Relaxed structures from a DFT study of Ag on Li's site in LiTaO3 (R3c)

They can include metastable forms and reference structures, such as a clean host or a free molecule. Learned potentials proposed many of the starting structures, and made any amorphous part.

A periodic cell (AgLi15O48Ta16), relaxed in DD-RSH-CAM with forces of up to 0.12 eV/Å left:
80
Lattice="5.1374 -8.8982 0 -5.1374 -8.8982 0 -5.1374 -2.9661 -9.201" pbc="T T T"
Li -2.558 -16.3 -9.183
Li -5.154 -11.869 -9.179
Li -2.553 -7.43 -9.178
Ta -5.139 -14.832 -8.465
Ta -7.686 -10.361 -8.461
Ta -2.601 -10.374 -8.461
Ta -5.132 -5.964 -8.46
O -4.15 -19.487 -7.469
O -4.12 -16.123 -7.502
O -6.766 -15.062 -7.507
O -1.618 -15.059 -7.489
O -4.523 -13.297 -7.51
O -6.695 -11.666 -7.485
O -1.588 -11.644 -7.471
O -4.22 -10.595 -7.504
O -1.957 -8.857 -7.494
O -7.062 -8.836 -7.509
O -4.124 -7.254 -7.499
O -4.525 -4.448 -7.476
Li -2.564 -13.34 -6.881
Li -5.137 -8.9 -6.869
Li 0.003 -8.906 -6.879
Li -2.577 -4.453 -6.879
Ta -2.561 -16.315 -6.174
Ta -5.142 -11.864 -6.172
Ta 0.001 -11.868 -6.198
Ta -2.569 -7.427 -6.171
O -3.562 -17.609 -5.208
O -3.183 -14.782 -5.214
O -6.144 -13.167 -5.209
O -1.024 -13.142 -5.224
O -3.514 -12.077 -5.209
O -5.746 -10.339 -5.198
O -0.588 -10.331 -5.227
O -3.576 -8.708 -5.194
O -6.08 -7.643 -5.193
O -0.933 -7.638 -5.212
O -3.185 -5.899 -5.213
O -3.514 -3.215 -5.221
Li -0.017 -14.813 -4.602
Li -2.536 -10.374 -4.603
Li 0.004 -5.935 -4.568
Li -2.572 -1.511 -4.604
Ta -2.581 -13.348 -3.898
Ta -5.139 -8.9 -3.87
Ta 0.002 -8.892 -3.897
Ta -2.566 -4.458 -3.894
O -1.615 -9.149 -2.956
O -1.978 -2.919 -2.955
O -1.616 -18.029 -2.885
O -1.54 -14.613 -2.95
O -4.19 -13.563 -2.912
O 0.938 -13.557 -2.919
O -1.932 -11.82 -2.925
O -4.126 -10.179 -2.879
O 1 -10.203 -2.916
O -4.531 -7.377 -2.888
O 0.624 -7.375 -2.916
O -1.566 -5.743 -2.906
Li -2.547 -16.281 -2.271
Li 0 -11.865 -2.278
Li -2.547 -7.452 -2.275
Li -0.041 -2.97 -2.266
Ta 0.012 -14.77 -1.602
Ta -2.52 -10.428 -1.604
Ta 2.508 -10.407 -1.601
Ta 0.002 -5.936 -1.573
O -1.154 -15.94 -0.659
O -2.934 -8.817 -0.664
O -1.031 -1.925 -0.652
O -0.614 -13.268 -0.621
O -3.566 -11.652 -0.588
O 1.53 -11.697 -0.619
O -0.909 -10.626 -0.618
O 1.972 -8.874 -0.594
O -0.974 -7.2 -0.576
O -3.535 -6.162 -0.587
O 1.598 -6.143 -0.581
O -0.602 -4.437 -0.588
Ag -5.124 -8.897 -0.438

A periodic cell (AgLi15O48Ta16, charge +3, net moment 1 μB), relaxed in HSE06 with forces of up to 0.16 eV/Å left:
80
Lattice="5.1374 -8.8982 0 -5.1374 -8.8982 0 -5.1374 -2.9661 -9.201" pbc="T T T"
Li -7.634 -16.251 -9.173
Li -2.653 -16.301 -9.18
Li -5.1 -11.94 -9.171
Ag 0.028 -11.882 -8.934
Ta -5.134 -14.829 -8.469
Ta -7.557 -10.348 -8.54
Ta -2.665 -10.255 -8.542
Ta -5.172 -6.102 -8.524
O -4.238 -19.568 -7.6
O -1.478 -11.718 -7.614
O -4.117 -16.138 -7.522
O -6.771 -15.068 -7.52
O -1.628 -15.06 -7.505
O -4.511 -13.29 -7.522
O -6.694 -11.683 -7.516
O -4.183 -10.599 -7.501
O -7.08 -8.873 -7.503
O -1.926 -8.854 -7.502
O -4.14 -7.268 -7.498
O -4.488 -4.44 -7.473
Li -2.588 -13.39 -6.975
Li -5.158 -17.738 -6.931
Li -7.634 -13.369 -6.913
Li -5.128 -8.918 -6.748
Ta -2.582 -16.323 -6.158
Ta -5.126 -11.874 -6.167
Ta -2.565 -7.394 -6.152
Ta 0.005 -11.867 -6.025
O -3.606 -17.639 -5.228
O -3.215 -14.787 -5.209
O -6.155 -13.165 -5.215
O -0.987 -13.198 -5.192
O -3.482 -12.088 -5.218
O -5.738 -10.327 -5.229
O -0.67 -10.34 -5.19
O -3.577 -8.7 -5.209
O -6.088 -7.646 -5.211
O -0.934 -7.623 -5.181
O -3.195 -5.85 -5.232
O -3.492 -3.11 -5.158
Li -5.158 -14.816 -4.723
Li -2.635 -10.37 -4.607
Li -7.651 -10.325 -4.598
Li -5.122 -5.98 -4.58
Ta -2.592 -13.391 -3.896
Ta -5.131 -8.898 -3.867
Ta -0.026 -8.872 -3.872
Ta -2.546 -4.428 -3.869
O -1.633 -18.027 -2.924
O -1.564 -14.64 -2.918
O -4.225 -13.544 -2.901
O 0.947 -13.541 -2.917
O -1.936 -11.838 -2.911
O -4.108 -10.203 -2.928
O 0.998 -10.199 -2.892
O -1.626 -9.106 -2.876
O 0.658 -7.37 -2.892
O -4.514 -7.35 -2.929
O -1.57 -5.772 -2.908
O -1.915 -2.925 -2.876
Li -5.133 -11.807 -2.366
Li -2.622 -7.432 -2.37
Li -2.478 -16.332 -2.329
Li 0.009 -11.89 -2.241
Ta -0.004 -5.938 -1.685
Ta 0.036 -14.79 -1.611
Ta -2.542 -10.482 -1.627
Ta 2.5 -10.352 -1.617
O -1.049 -16.091 -0.658
O -0.598 -13.272 -0.639
O -3.588 -11.695 -0.601
O 1.584 -11.662 -0.597
O -0.944 -10.595 -0.607
O -3.292 -8.881 -0.61
O 1.963 -8.832 -0.612
O -0.99 -7.275 -0.637
O -3.504 -6.173 -0.607
O 1.605 -6.088 -0.589
O -0.673 -4.425 -0.615
O -0.875 -1.624 -0.592

A periodic cell (AgLi15O48Ta16, charge +3, net moment 1 μB), relaxed in DD-RSH-CAM with forces of up to 0.23 eV/Å left:
80
Lattice="5.1374 -8.8982 0 -5.1374 -8.8982 0 -5.1374 -2.9661 -9.201" pbc="T T T"
Li -7.624 -16.251 -9.187
Li -2.683 -16.309 -9.195
Li -5.093 -11.944 -9.181
Ag 0.053 -11.903 -8.936
Ta -2.656 -10.253 -8.556
Ta -5.193 -6.153 -8.565
Ta -5.133 -14.826 -8.47
Ta -7.559 -10.352 -8.544
O -4.221 -19.62 -7.595
O -1.433 -11.723 -7.631
O -4.114 -16.12 -7.519
O -6.759 -15.08 -7.514
O -1.629 -15.086 -7.522
O -4.532 -13.289 -7.518
O -6.677 -11.664 -7.513
O -4.157 -10.622 -7.494
O -7.111 -8.88 -7.501
O -1.951 -8.853 -7.497
O -4.134 -7.25 -7.5
O -4.428 -4.538 -7.361
Li -2.592 -13.395 -6.988
Li -5.162 -17.746 -6.947
Li -7.572 -13.365 -6.898
Li -5.13 -8.921 -6.751
Ta -2.588 -16.326 -6.161
Ta -5.116 -11.867 -6.165
Ta -2.563 -7.393 -6.154
Ta -0.006 -11.84 -6.014
O -3.616 -17.623 -5.224
O -3.194 -14.784 -5.215
O -0.991 -13.171 -5.189
O -6.153 -13.139 -5.206
O -3.48 -12.096 -5.22
O -5.717 -10.322 -5.225
O -0.676 -10.329 -5.181
O -3.586 -8.679 -5.204
O -6.099 -7.657 -5.213
O -0.947 -7.634 -5.177
O -3.171 -5.842 -5.232
O -3.508 -3.115 -5.151
Li -5.153 -14.814 -4.733
Li -2.648 -10.36 -4.608
Li -7.644 -10.317 -4.598
Li -5.117 -5.981 -4.587
Ta -2.593 -13.388 -3.9
Ta -5.132 -8.891 -3.869
Ta -0.031 -8.874 -3.868
Ta -2.552 -4.419 -3.865
O -1.623 -18.034 -2.917
O -1.555 -14.619 -2.929
O -4.216 -13.571 -2.906
O 0.957 -13.548 -2.918
O -1.96 -11.836 -2.911
O -4.103 -10.182 -2.923
O 1.008 -10.169 -2.884
O -1.62 -9.111 -2.864
O 0.65 -7.366 -2.901
O -4.538 -7.344 -2.929
O -1.565 -5.757 -2.914
O -1.93 -2.917 -2.872
Li -5.134 -11.807 -2.376
Li -2.636 -7.431 -2.377
Li -2.481 -16.318 -2.344
Li 0.012 -11.875 -2.25
Ta -0.008 -5.957 -1.701
Ta 0.016 -14.79 -1.606
Ta -2.544 -10.487 -1.629
Ta 2.516 -10.348 -1.615
O -1.105 -15.994 -0.665
O -0.574 -13.252 -0.639
O -3.605 -11.697 -0.612
O 1.583 -11.637 -0.591
O -0.959 -10.604 -0.601
O -3.277 -8.909 -0.59
O 1.985 -8.827 -0.617
O -1.004 -7.269 -0.64
O -3.523 -6.203 -0.607
O 1.563 -6.101 -0.572
O -0.694 -4.438 -0.634
O -0.87 -1.644 -0.573

A periodic cell (AgLi15O48Ta16, charge +3, atomic moments summing to 0.9 μB), relaxed in r2SCAN with forces of up to 0.21 eV/Å left:
80
Lattice="5.1374 -8.8982 0 -5.1374 -8.8982 0 -5.1374 -2.9661 -9.201" pbc="T T T"
Li -7.64 -16.253 -9.162
Li -2.639 -16.298 -9.168
Li -5.103 -11.935 -9.163
Ag 0.017 -11.869 -8.965
Ta -5.134 -14.83 -8.468
Ta -7.559 -10.345 -8.533
Ta -2.673 -10.259 -8.532
Ta -5.162 -6.083 -8.506
O -4.234 -19.541 -7.593
O -1.506 -11.713 -7.603
O -4.119 -16.153 -7.523
O -6.783 -15.058 -7.523
O -1.638 -15.048 -7.504
O -4.497 -13.285 -7.525
O -6.7 -11.698 -7.513
O -4.207 -10.582 -7.5
O -7.055 -8.864 -7.503
O -1.913 -8.85 -7.503
O -4.144 -7.291 -7.496
O -4.492 -4.441 -7.479
Li -2.586 -13.382 -6.959
Li -5.152 -17.75 -6.919
Li -7.651 -13.37 -6.906
Li -5.131 -8.915 -6.737
Ta -2.58 -16.321 -6.16
Ta -5.131 -11.879 -6.166
Ta -2.564 -7.397 -6.155
Ta 0.009 -11.879 -6.042
O -3.598 -17.655 -5.232
O -3.229 -14.783 -5.212
O -6.15 -13.185 -5.216
O -0.982 -13.217 -5.198
O -3.472 -12.077 -5.223
O -5.753 -10.327 -5.226
O -0.676 -10.341 -5.201
O -3.572 -8.716 -5.208
O -6.078 -7.635 -5.209
O -0.922 -7.615 -5.188
O -3.211 -5.851 -5.232
O -3.479 -3.105 -5.169
Li -5.155 -14.82 -4.7
Li -2.626 -10.372 -4.599
Li -7.653 -10.328 -4.588
Li -5.123 -5.98 -4.571
Ta -2.591 -13.39 -3.9
Ta -5.132 -8.899 -3.866
Ta -0.023 -8.874 -3.881
Ta -2.544 -4.431 -3.878
O -1.644 -18.018 -2.922
O -1.568 -14.655 -2.916
O -4.232 -13.53 -2.904
O 0.934 -13.528 -2.923
O -1.915 -11.836 -2.92
O -4.112 -10.217 -2.925
O 0.989 -10.219 -2.902
O -1.636 -9.101 -2.885
O 0.667 -7.37 -2.896
O -4.501 -7.349 -2.926
O -1.576 -5.783 -2.908
O -1.906 -2.923 -2.884
Li -2.615 -7.433 -2.355
Li -2.489 -16.332 -2.317
Li -5.135 -11.809 -2.341
Li 0.006 -11.886 -2.235
Ta -0.004 -5.931 -1.679
Ta 0.042 -14.779 -1.622
Ta -2.537 -10.48 -1.633
Ta 2.493 -10.356 -1.623
O -1.043 -16.109 -0.662
O -0.617 -13.271 -0.64
O -3.582 -11.698 -0.597
O 1.581 -11.681 -0.601
O -0.93 -10.587 -0.61
O -3.273 -8.865 -0.632
O 1.949 -8.83 -0.613
O -0.982 -7.285 -0.636
O -3.494 -6.159 -0.608
O 1.622 -6.077 -0.597
O -0.675 -4.418 -0.615
O -0.887 -1.64 -0.611

A periodic cell (AgLi15O48Ta16, charge +3, atomic moments summing to 0.9 μB), relaxed in r2SCAN with forces of up to 0.20 eV/Å left:
80
Lattice="5.1374 -8.8982 0 -5.1374 -8.8982 0 -5.1374 -2.9661 -9.201" pbc="T T T"
Li -7.653 -16.275 -9.168
Li -2.639 -16.303 -9.169
Li -5.118 -11.942 -9.164
Ag -0.013 -11.879 -8.972
Ta -5.139 -14.833 -8.468
Ta -7.549 -10.353 -8.537
Ta -2.689 -10.3 -8.484
Ta -5.175 -6.088 -8.529
O -4.266 -19.539 -7.623
O -4.529 -4.358 -7.6
O -4.117 -16.151 -7.519
O -6.791 -15.047 -7.521
O -1.645 -15.043 -7.514
O -4.508 -13.287 -7.524
O -6.704 -11.705 -7.502
O -1.61 -11.687 -7.469
O -4.248 -10.562 -7.495
O -7.062 -8.864 -7.506
O -1.937 -8.841 -7.519
O -4.148 -7.26 -7.499
Li -5.154 -17.768 -6.949
Li -2.607 -13.378 -6.907
Li -7.682 -13.348 -6.914
Li -5.152 -8.895 -6.744
Ta -2.581 -16.322 -6.161
Ta -5.128 -11.883 -6.151
Ta -2.566 -7.403 -6.16
Ta -0.022 -11.871 -6.036
O -3.595 -17.662 -5.239
O -3.215 -14.787 -5.207
O -6.138 -13.194 -5.192
O -0.966 -13.237 -5.185
O -3.468 -12.091 -5.222
O -5.763 -10.343 -5.212
O -0.678 -10.333 -5.203
O -3.576 -8.717 -5.212
O -6.07 -7.644 -5.217
O -0.918 -7.609 -5.204
O -3.216 -5.852 -5.236
O -3.481 -3.139 -5.211
Li -5.131 -14.824 -4.667
Li -2.616 -10.369 -4.581
Li -7.67 -10.347 -4.598
Li -5.119 -5.997 -4.579
Ta -2.568 -13.385 -3.877
Ta -5.142 -8.906 -3.866
Ta -0.021 -8.864 -3.896
Ta -2.54 -4.442 -3.88
O -1.656 -18.015 -2.92
O -1.573 -14.677 -2.883
O -4.224 -13.533 -2.908
O 0.932 -13.541 -2.908
O -1.904 -11.84 -2.932
O -4.111 -10.218 -2.921
O 0.982 -10.218 -2.918
O -1.631 -9.108 -2.913
O -4.503 -7.362 -2.924
O 0.667 -7.361 -2.913
O -1.569 -5.787 -2.907
O -1.925 -2.925 -2.894
Li -2.52 -16.333 -2.296
Li -5.139 -11.809 -2.33
Li -2.607 -7.459 -2.318
Li -0.007 -11.868 -2.244
Ta 0.019 -5.93 -1.669
Ta 0.061 -14.779 -1.625
Ta -2.537 -10.462 -1.626
Ta 2.468 -10.361 -1.637
O -3.147 -8.848 -0.663
O -0.982 -16.21 -0.618
O -0.628 -13.319 -0.609
O -3.589 -11.695 -0.609
O 1.572 -11.694 -0.611
O -0.911 -10.617 -0.628
O 1.937 -8.838 -0.607
O -0.946 -7.268 -0.614
O -3.479 -6.164 -0.619
O 1.659 -6.11 -0.621
O -0.683 -4.407 -0.641
O -0.903 -1.629 -0.63
